Computed values

| Compound | Space group | System | Method | Remark | Result | experiment |
|---|---|---|---|---|---|---|
| Sn2CaP2 | P6_3/mmc | (0001) surface | r2SCAN+rVV10 | - | ionisation energy 4.61 eV | - |
| RhY2Si2 | C2/m | - | Meep, on r2SCAN | - | wire grid polarizer contrast ratio at 193 nm 22.8 dB; wire-grid transmittance T at λ = 193 nm 29 % | - |
| Pd8Ge | I4/mmm | - | r2SCAN | - | formation energy per atom -0.16 eV atom⁻¹ | - |
| GaAlBi2 | R3m | - | r2SCAN+rVV10 | without scattering by electrons; metallic, and in good metals electrons carry most of the heat; the lattice part leaves out scattering by electrons, so may be too high | lattice contribution to the thermal conductivity along a at 300 K (Boltzmann transport, r2SCAN functional) 17.78 W/(m·K); b-axis lattice thermal conductivity at 300 K from the Boltzmann transport equation with r2SCAN 17.78 W/(m·K); c-axis phonon thermal conductivity κph at T = 300 K (Boltzmann transport equation, r²SCAN meta-GGA) 16.39 W/(m·K); isotope-pure κph at T = 300 K, averaged over directions (BTE, r2SCAN) 17.38 W/(m·K); r2SCAN-BTE phonon thermal conductivity at 300 K, maximised over all directions 17.78 W/(m·K) | - |
| delafossite AgLuO2 | - | temperature: 100 | r2SCAN | - | c-axis phonon thermal conductivity κph at T = 100 K (Boltzmann transport equation, r²SCAN meta-GGA) 74.50 W/(m·K) | - |
| AlGa3Sb4 | P-43m | gap: own, wavelength: 589, thickness: 500 | r2SCAN+rVV10 with independent particles and r2SCAN+rVV10's gap, where absorption reaches 1 per μm | by direct transitions alone, 0.16 eV above the indirect gap | photon energy at which the absorption coefficient reaches 1 μm⁻¹ 0.88 eV | - |
| gamma-copper(I) iodide | F-43m | - | r2SCAN+rVV10 | with spin-orbit coupling | energy relative to competing phases 34 meV/atom | - |
| GaZnBaF7 | P2_1/c | gap: HSE06, wavelength: 589, thickness: 500 | r2SCAN with independent particles and HSE06's gap | - | polarization anisotropy of the absorption onset 0.18 eV; optical absorption coefficient α at 589 nm 0.00 per μm; theoretical maximum solar cell efficiency for a film 500 nm thick 0.0 %; independent-particle electronic dielectric constant 2.26; Abbe number (νd) 103.3 | - |
| Ti5Te4 | I4/m | spin-restricted | r2SCAN | - | theoretical density 6.38 g/cm3; total DOS at the Fermi energy 0.675 per eV per atom | - |
| KCrSnS4 | Pm | - | r2SCAN | - | magnetic moment per atom 0.00 μB per atom | - |
| ZrSi2-type hafnium digermanide | - | - | r2SCAN | - | formation energy per atom -0.48 eV atom⁻¹ | - |
| dicalcium cuprate | Immm | - | r2SCAN+U | - | lowest optical phonon frequency at Γ 164 cm^-1 | - |
| wurtzite-stannite copper zinc germanium sulfide | Pmn2_1 | - | derived from AMSET without the carriers' screening of phonons (r2SCAN's bands fitted to HSE06's, with spin-orbit coupling), and from the phonons' Boltzmann equation (r2SCAN) | - | peak p-type ZT at 600 K with the lattice thermal conductivity scaled from 300 K 0.139 | - |
| antimony phosphate | P2_1/m | - | r2SCAN+rVV10 | - | magnetic moment per atom 0.00 μB per atom | - |
| Mg2SmH7 | P4_12_12 | - | G₀W₀@r2SCAN | 4f levels left out | computed Eg^dir (G0W0, no excitonic effects) 4.39 eV | - |
| SnIn2ZnO6 | R3 | - | r2SCAN | - | r2SCAN-BTE phonon thermal conductivity at 300 K, maximised over all directions 7.14 W/(m·K) | - |
| SnPtTe | Pca2_1 | - | r2SCAN | - | shear modulus of elasticity 60 GPa; elastic modulus 152 GPa | - |
| Ga3CaBa3 | P6_3/mmc | - | r2SCAN | - | shear modulus of elasticity 12 GPa; elastic modulus 30 GPa | - |
| InCa3 | P6_3/m | - | r2SCAN | - | magnetic moment per atom 0.00 μB per atom | - |
| full-Heusler FeCo2Si | - | j: 0.2, double counting: fixed, bands: r2scan, kelvin: 600 | r2SCAN+DMFT at 600 K with J = 0.2 eV and a fixed double counting | - | resistivity change with the assumed scattering rate scaled by 0.1 38 %; κel (DMFT, PM phase, T = 600 K) 17.8 W/(m·K) | - |
| Au2YSi2 | I4/mmm | - | PBEsol | - | logarithmic average phonon frequency ω_log 12.9 meV; λ⟨ω²⟩ 146 meV² | - |
| ZnAlON | P3m1 | - | evGW0 | - | computed energy band gap 4.75 eV | - |
| zirconium triselenide | P2_1/m | - | Boltzmann equation in r2SCAN+rVV10 | - | proportion of κL due to wave-like phonon tunnelling at 300 K (Boltzmann equation, r2SCAN) 2.01 %; κL,max/κL,min at 300 K (r2SCAN, BTE) 8.54; 300 K lattice thermal conductivity (LTC) in the lowest-κ direction from r2SCAN Boltzmann transport calculations 0.93 W/(m·K); average phonon broadening relative to mode frequency at 300 K from the BTE with the r2SCAN functional 2.16 %; average κ_lat (r2SCAN+vdW, 300 K) 4.5 W/(m·K) | thermal conductivity 5.4 W/(m K) (polycrystal, 82% dense, 300 K, PPMS) |
| SnSrTeO6 | P312 | - | HSE06 | - | computed energy band gap 4.69 eV | - |
| Cd4Y | Imma | - | r2SCAN+rVV10 | - | formation energy per atom -0.25 eV atom⁻¹ | - |
| double perovskite Ba2ScTaO6 | Fm-3m | - | HSE06 | - | computed minimum direct band gap 4.67 eV | band gap 4.66 eV (powder, diffuse reflectance) |
| Ni2MgGd2 | P4/mbm | - | r2SCAN | - | shear modulus of elasticity 28 GPa; elastic modulus 74 GPa | - |
| CdGaSbS | R3m | - | r2SCANh | - | magnetic moment per atom 0.00 μB per atom | - |
| Zn3MgS4 | P-43m | - | perturbation theory (r2SCAN) | - | high-frequency dielectric constant ε∞ used in the AMSET calculation 5.0 | - |
| Y3S4 | R3m | - | vdW-DF-cx | - | theoretical density 3.98 g/cm3; energy relative to competing phases 153 meV/atom; total DOS at the Fermi energy 0.23 per eV per atom | - |
| Zr3MgN | Pm-3m | (100) surface | r2SCAN | - | surface formation energy 1.63 J/m^2 | - |
| IrZr4 | I4/m | (110) surface | r2SCAN | - | surface formation energy 1.64 J/m^2 | - |